According to DFT (r2SCAN), monoclinic Nb3AsP2 (C2, No. 5) (-0.8% biaxial strain in the (001) plane) has a theoretical bandgap energy of 0.00 eV. At the EAM (force field) level, gamma-TiCu (P4/nmm) (-3% uniaxial strain along [001]) shows an energy relative to the unstrained structure of 1.900 meV/atom and a uniaxial stress σ (positive in tension) of -1.319 GPa. According to DFT (r2SCAN), Ba2TaRuO6 (P4/mmm) (-1% uniaxial strain along [100]) has an atomic volume of 13.4 Å3/atom. According to HSE06@PBE, trigonal SnSi3O8 (P3m1, No. 156) has a theoretical Eg^dir of 4.968 eV. According to DFT (PBEsol), CuAlAsCl (R3m) (+2.4% biaxial strain in the (0001) plane, other dimensions held) has a theoretical Eg^dir of 1.014 eV. At the PET-OMat-S (machine-learned potential) level, tetragonal CuO (P4_2/mmc, No. 131) (+1.5% biaxial strain in the (001) plane) shows a lowest q = 0 optical phonon frequency ν_opt (minus sign if imaginary) of 167.5 cm⁻¹. At the DFT (PBEsol) level, trigonal GaBP2 (P3m1, No. 156) shows a unit-cell edge length a of 3.488 angstrom, a c-axis length of 5.907 angstrom, a mass density of 3.801 g/cm³ and an average nearest-neighbor distance of 2.074 angstrom. At the WC level, tetragonal SnCu2Ag (P4/mmm, No. 123) shows an electronic density of states near the Fermi level (within about 0.2 eV) of 0.307 states/eV per atom and an average Fermi velocity of 10.78 10⁵ m/s. At the PBE+D3(BJ) level, rhombohedral InTlS3 (R3m, No. 160) (+1% biaxial strain in the (0001) plane) shows a theoretical bandgap energy of 0.00 eV. At the DFT (r2SCAN) level, a 2D form of ReVS4 (+2% biaxial strain in its plane) shows a directionally averaged hole effective mass (harmonic mean) of 1.768 m0, an energy relative to the unstrained structure of 11.26 meV/atom and an avg. in-plane σ2D (tension > 0) of 3.173 N/m. At the PW91 level, trigonal InBAsSb (P3m1, No. 156) (remark: without LO-TO splitting) shows a highest-frequency Γ mode without LO–TO splitting of 564 cm⁻¹. At the WC level, trigonal Mn2SSe (P3m1, No. 156) (remark: not the ground state) shows an average Fermi velocity of 1.727 10⁵ m/s and a largest single-site spin moment (m_max) of 4.328 μ_B. At the DFT (r2SCAN) level, B2 YAu (Pm-3m) shows an electronic density of states near the Fermi level (within about 0.2 eV) of 0.529 states/eV per atom and an average Fermi velocity of 6.783 10⁵ m/s. According to hybrid DFT (HSE06), rutile GeO2 (P42/mnm) has a theoretical bandgap energy of 3.74 eV. Experimentally, it has a band gap of 4.68 eV (rutile). At the PBE+D4 level, rhombohedral In2BiLaO6 (R32, No. 155) shows a directionally averaged hole effective mass (harmonic mean) of 2.121 m0. According to DFT (PBEsol), monoclinic Ti3HfO8 (P2/m, No. 10) has a theoretical bandgap energy of 1.93 eV. At the DFT-LDA level, trigonal In6N2As3Sb (P3m1, No. 156) (-2% uniaxial strain along [11-20]) shows an energy relative to the unstrained structure of 1.720 meV/atom and a uniaxial stress σ (positive in tension) of -1.031 GPa. According to PBE0@PBE, Cd6S3Se2Te (P31m) (-1.5% uniaxial strain along [1-100]) has a theoretical bandgap energy of 1.96 eV. At the DFT (PBEsol) level, fluorite-type PtSn2 (Fm-3m) shows an electronic density of states near the Fermi level (within about 0.2 eV) of 0.338 states/eV per atom, an average Fermi velocity of 9.043 10⁵ m/s, a Voigt–Reuss–Hill shear modulus of 27.32 GPa, a Young's modulus (Voigt–Reuss–Hill average) of 75.58 GPa, a c11 of 152.0 GPa and a c12 of 85.94 GPa. According to GFN1-xTB (tight binding), tetragonal B2NP (P-4m2, No. 115) (remark: without LO-TO splitting) has a highest-frequency Γ mode without LO–TO splitting of 909 cm⁻¹. At the DFT-LDA level, monoclinic In2Cd3GeO8 (Cm, No. 8) (remark: doubtful: it includes the strain energy of another functional's geometry) shows a ΔEf of -1.52 eV/atom. At the PET-OMat-S (machine-learned potential) level, orthorhombic NbTaAl2O8 (Imm2, No. 44) shows a lowest q = 0 optical phonon frequency ν_opt (minus sign if imaginary) of 21.81 cm⁻¹. At the DFT (PBEsol) level, β-tin Si (remark: without LO-TO splitting) shows a highest-frequency Γ mode without LO–TO splitting of 342 cm⁻¹. As measured, Si (diamond cubic, Fd-3m) has a highest zone-centre phonon of 520 cm⁻¹ (single crystal, micro-Raman). At the DFT (PBEsol) level, rhombohedral HfCd2GeO6 (R3, No. 146) (at 4 GPa) shows a theoretical bandgap energy of 2.22 eV.